DFT results

Q: What does GFN1-xTB (tight binding) give for As2 Ga4 N1 P1 in P-42m, #111?
A: The V/N is 20.5 Å³ per atom.

Q: What does HSE06@PBE give for Pb2HfGeSi2N8 in Cm (on the lattice of Sn2HfGeSi2N8)?
A: The theoretical E_gap is 1.52 eV.

Task: estimate the MACE-MPA-0+D3(BJ) (machine-learned potential) result for In3 O6 Sc1 in R3, #146.
Answer: incompressibility 163 GPa

Q: What does r²SCAN give for Hf1 O8 Si1 Sn2 in Pmmm, #47 (+1% biaxial strain in the (001) plane)?
A: The theoretical min. direct gap is 2.220 eV.

Q: What does MACE-MPA-0+D3(BJ) (machine-learned potential) give for Al2 La1 O6 Y1 in P4/mmm, #123 (at 3 GPa)?
A: The V/N is 10.3 Å³ per atom.

Task: estimate the GGA-PBE result for Co1 Fe5 in P-3m1, #164.
Answer: magnetic moment 1.54 μB/atom

Q: What does Tersoff (force field) give for ordered Si₀.₅Ge₀.₅ in Pmma, #51 (-1.2% biaxial strain in the (100) plane)?
A: The ΔE vs. the undeformed cell is 3.649 meV/atom and the half-trace of the in-plane stress tensor (compression negative) is -2.330 GPa.

Task: estimate the GGA-PBE result for cubic Ag₂O (+1.2% shear strain between [001] and [110]) (remark: without LO-TO splitting).
Answer: ω_max(Γ) 517 1/cm
In experiments on unstrained Ag2O (Pn-3m), the highest zone-centre phonon is 540 cm⁻¹ (powder, 300 K, far-infrared absorption).

Q: What does GGA-PBEsol give for HfSiC2 in R3m?
A: The mass density is 7.339 g/cm3, the average distance from each atom to its closest neighbor is 1.965 Å, the cell length a is 3.288 Å, the unit-cell edge length c is 16.72 Å and the average distance from the Hf site to its 4 nearest neighbors is 2.128 Å.

Q: What does rev-vdW-DF2 give for Ge4 S1 Se1 Te2 in Pm, #6 (-3% biaxial strain in the (001) plane, other dimensions held) (remark: doubtful: the gap is so narrow that the bands may be crossed or inverted)?
A: The theoretical E_gap is 0.03 eV.

Q: What does GGA-PBEsol give for C5 Mo1 Si4 in P3m1, #156?
A: The D(E) averaged from about 0.2 eV below to about 0.2 eV above EF is 0.164 states/eV per atom.

Task: estimate the PET-OMAD-S (machine-learned potential) result for Mg2Pd3O8 in P63mc (+1.12% shear strain between [1-100] and [0001]).
Answer: ΔE vs. the undeformed cell 0.172 meV/atom and shear stress τ 0.462 GPa